Computed values

gamma-GaSe [R3m] by HSEsol => theoretical largest eigenvalue gap in the neighborhood of the Fermi level 1.732 eV, theoretical energy separation between the highest filled and lowest empty states 1.732 eV [experiment: band gap = 2.0 eV]
Nb1 S8 Ta2 W1 [Pmm2], As_S center (site 4 of 4), site fraction 1/32 by rVV10 => density of states N(E) averaged over approximately EF ± 0.4 eV 0.593 states/eV per atom
Fe1 Li1 O6 Sn2 [C2/c] by PBEsol (remark: not the ground state) => bulk elastic modulus 112 GPa
Y5TiN6 [C2/m], O substituting for N (site 1 of 2), 1 in 18 by r²SCAN => density of states N(E) averaged over approximately EF ± 0.4 eV 0.206 states/eV per atom
Al1 Ba1 Ga4 Zn2 [Immm] by r²SCAN => density of states N(E) averaged over approximately EF ± 0.4 eV 0.253 states/eV per atom
K2 Rb1 Sb3 Sn1 [Cm] by SevenNet-l3i5 (machine-learned potential) => formation energy per atom -0.40 eV atom⁻¹
Ti₂InN MAX phase, Sc_In center, site fraction 1/8 by r²SCAN => density of states N(E) averaged over approximately EF ± 0.4 eV 0.552 states/eV per atom
Si2 Ta5 V1 [P4̄m2] by r²SCAN => bulk elastic modulus 205 GPa
Hf4 In1 N2 Zn1 [P6̄m2], neutral In_Zn center, relative to the pure elements, supercell of 32 atoms by HSE06 (remark: doubtful: it includes the strain energy of another functional's geometry) => formation enthalpy -0.30 eV
Cd5 Hg1 S4 Te2 [P1], neutral Hg_Te center (next to 3 Cd and 1 Hg), 24-atom supercell by HSE06 => mean outward displacement of first-shell atoms from the defect site -0.055 Å, greatest distance moved by any host atom 1.437 Å
Mg1 Rh2 [Fd3̄m] by SG4 (remark: doubtful: it includes the strain energy of another functional's geometry) => formation energy per atom -0.17 eV atom⁻¹
Mg1 Mn1 Si1(100) surface [P4/nmm], 7.6-Å-thick slab by PBEsol => average nearest-neighbor distance 2.475 Å, distance between the top and bottom atomic planes of the slab 5.844 Å, minimum interatomic distance 2.331 Å
Hf2 Nb1 Te6 [C2/m] by rVV10 => formation energy per atom -0.59 eV atom⁻¹
Al1 La6 Sb2 [P6̄2m] by r²SCAN => formation energy per atom -0.78 eV atom⁻¹
Hg1 Mg1 S4 Se4 Zn6 [Fmm2] by r²SCAN => electron effective mass 0.16 m₀
Hf3 O1 Ta1 [R3̄m] by r²SCAN => cell volume per atom 17.3 Å³/atom